Computed values

r2SCAN+rVV10 run on Zr2SnO2Se4 [P-3m1] finished: formation energy = -1.89 eV per atom
r2SCAN run on KCuF5 [P21] finished: formation energy = -1.88 eV per atom
PBE run on SnS2O7 [C2] finished: formation energy = -1.24 eV per atom
r2SCAN run on Pm2Pd6B [P4/mmm] finished: formation energy = -0.76 eV per atom
r2SCAN+rVV10 run on Ta5WSe3 [Pmmn] finished: formation energy = -0.48 eV per atom
r2SCAN+U run on Ca3CoO5 [P4/ncc] finished: formation energy = -2.48 eV per atom
r2SCAN run on MgIn2S4 [I-4] finished: formation energy = -1.01 eV per atom
LDA run on BaCu2As2 [I4/mmm] finished: formation energy = -0.56 eV per atom
r2SCAN+D4 run on LiOH·2H2O [Pm] finished: formation energy = -1.24 eV per atom
r2SCAN run on C14 NbMn2, no spin finished: formation energy = 0.15 eV per atom [measured: NbMn2 (C14 Laves, MgZn2-type, P63/mmc): formation enthalpy -45.04 kJ/mol (298 K, drop isoperibolic calorimetry in Ni bath)]
PBE run on SmCd2 [Fd-3m] finished: formation energy = -0.30 eV per atom
PBE run on TiRe [Pm-3m] finished: formation energy = -0.38 eV per atom
r2SCAN run on LiCoS2 [I-42d] finished: formation energy = -0.73 eV per atom
r2SCAN+rVV10 run on thorium oxide selenide (ThOSe) [P4/nmm] finished: formation energy = -3.27 eV per atom
PBEsol run on HfMnRh2 [Fm-3m] finished: formation energy = -0.55 eV per atom
r2SCAN run on Ca4HgO5 [C2] finished: formation energy = -2.67 eV per atom
r2SCAN+rVV10 run on HfTe [R-3m] finished: formation energy = -0.36 eV per atom
rev-vdW-DF2 run on beryllium selenide (BeSe) [P4/nmm] finished: formation energy = -0.69 eV per atom
r2SCAN+U run on Al3MoO6 [Pna21] finished: formation energy = -2.97 eV per atom
PBE run on KB2H7 [Imm2] finished: formation energy = -0.24 eV per atom
r2SCAN+rVV10 run on BiAu3I6 [P312] finished: formation energy = -0.19 eV per atom
PBE run on NaTe [P63/mmc] finished: formation energy = -0.69 eV per atom [measured: NaTe (phase not stated): formation enthalpy -173.3 kJ/mol]
r2SCAN run on Th2Pd2Sn [Cmmm] finished: formation energy = -0.85 eV per atom
r2SCAN run on Li6BN3 [P63/m] finished: formation energy = -0.68 eV per atom